| compound | symmetry | case | theory | remark | theoretical band gap [eV] | lab value |
|---|---|---|---|---|---|---|
| (0 0 1) ZrTi₂Nb₆ surface | C2/m | 14.0 Å film | r²SCAN+SOC | - | 0.00 | - |
| (1 1 0) InSn₂Te₄ surface | I-42d | 11.1 Å film | MS-PBEl | - | 0.00 | - |
| (10-10) PdNiCu₂ surface | R-3m | 4.5 Å film | HSE06 | - | 0.00 | - |
| SnSSe | C2/c | two-dimensional crystal, 3 layers | HSE06+D3 | - | 1.85 | SnSSe (alloy, P-3m1): band gap 1.59 eV (nanostructure, diffuse reflectance) |
| Mg3Ag3Zn2 | Immm | (100) surface, 5.0 Å film | HSEsol | - | 0.00 | - |
| (0 1 0) Sr₃Ir₂Ga₄ surface | C2/m | 8.9 Å film | HSE12s | - | 0.00 | - |
| ScZrIr2 | P4/mmm | - | HSE03 | - | 0.00 | - |
| (1 0 0) Ti₂Co₂Al surface | P4/mbm | 13.5 Å film | PBEsol | - | 0.00 | - |
| (10-10) Pd₄Cu₃Ga₂ surface | P-3m1 | 10.9 Å film | HSE06 | - | 0.00 | - |
| (1 0 0) Ta₄Ru surface | I4/m | 10.8 Å film | r²SCAN+D3(BJ) | - | 0.00 | - |
| PtPdSe₄ | C2/m | two-dimensional crystal, 1 layer | HSE06+D3(BJ) | - | 1.16 | - |
| (11-20) Nb₃WC₄ surface | R-3m | 7.8 Å film | r²SCAN+SOC | - | 0.00 | - |
| Ca₂NiWO₆ | P2₁/c | - | HSEsol | - | 3.95 | - |
| (11-20) GaAl₄N₂As₃ surface | R3m | 5.5 Å film | HSE06 | doubtful: the cells may differ in a second way, such as a distortion that only some of them made, so their differences needn't come from the stated change | 1.24 | - |
| (10-11) Y₃Pd₃Ag₂ surface | P6₃/mcm | 11.0 Å film | HSE06 | - | 0.00 | - |
| Ba4AuAg2 | C2/m | (110) surface, 13.8 Å film | r2SCAN | - | 0.00 | - |
| Fe2IrRh6 | C2/m | - | BEEF-vdW | - | 0.00 | - |
| WRh2Cu | - | (100) film, about 8 Å thick ({110} on the underlying tetragonal axes), with Co for the outermost Cu | BEEF-vdW | - | 0.00 | - |
| Au3Bi5Sb | P31m | (10-10) surface, 5.9 Å film | vdW-DF-cx | - | 0.00 | - |
| Y3ScAl2In2N8 | P2/m | - | HSE06 | - | 2.58 | - |
| Mg₂La₃In₄ | C2/m | - | SG4 | - | 0.00 | - |
| Hf₃RuPd₂ | P4/mmm | - | HISS | - | 0.00 | - |
| HfSbS₄ | C2/m | two-dimensional crystal, 1 layer | rev-vdW-DF2 | - | 0.00 | - |
| (11-20) Mn₃Fe₂Co₂ surface | R-3m | 3.6 Å film | HISS | - | 0.00 | - |